zinc-blende ZnSe in F-43m
functional: PBE+SOC
cell volume per atom: 24 Å³/atom
experimental value: volume 22.55 Å³/atom (diffraction)

CdSrO2 in P4/mmm, tetragonal
functional: PET-OMAD-S (machine-learned potential)
energy of mixing ΔE_mix (reference states: CdO and SrO, both in space group Fm-3m): 35.75 meV per atom

Rb4ClF3 in Pm-3m, cubic
functional: PBEsol+D3
Voigt–Reuss–Hill shear modulus: 13.24 GPa
Young's modulus E in the Hill approximation: 33.97 GPa
max. Γ phonon freq. (computed cell): 230.1 cm⁻¹
energy of mixing ΔE_mix (reference states: RbCl and RbF, both in space group Fm-3m): 103.8 meV per atom
ν_VRH: 0.283
longitudinal wave speed cL in a polycrystal: 3.547 km/s

lithium hydride (LiH) in Fm-3m, cubic
functional: r2SCAN+D4
cell volume per atom: 8 Å³/atom
experimental value: volume 8.16 Å³/atom (diffraction)

Ni2Hf in Fd-3m, cubic, cell parameters taken from HfW2
functional: PBE
remark: doubtful
near-Fermi-level density of states (DOS, window half-width ≈ 0.2 eV): 0.745 states/eV per atom

full-Heusler NbFe2Al in Fm-3m
functional: PBEsol
calculated density: 7.691 g/cm^3
mean NN distance: 2.532 angstrom
cell parameter a: 5.848 angstrom
average Fe-site bond length (8 nearest neighbors): 2.532 angstrom

rock-salt barium monoxide in Fm-3m, cubic, P = 6 GPa
functional: PET-OMAD-S (machine-learned potential)
cell volume per atom: 19 Å³/atom

RuCuAl2 in P4/mmm
functional: r²SCAN
near-Fermi-level density of states (DOS, window half-width ≈ 0.2 eV): 0.281 states/eV per atom
average Fermi velocity: 6.937 10⁵ m/s
Voigt–Reuss–Hill shear modulus: 97.52 GPa
Young's modulus E in the Hill approximation: 246.4 GPa
elastic stiffness coefficient c11: 279.4 GPa
elastic stiffness coefficient c12: 126.4 GPa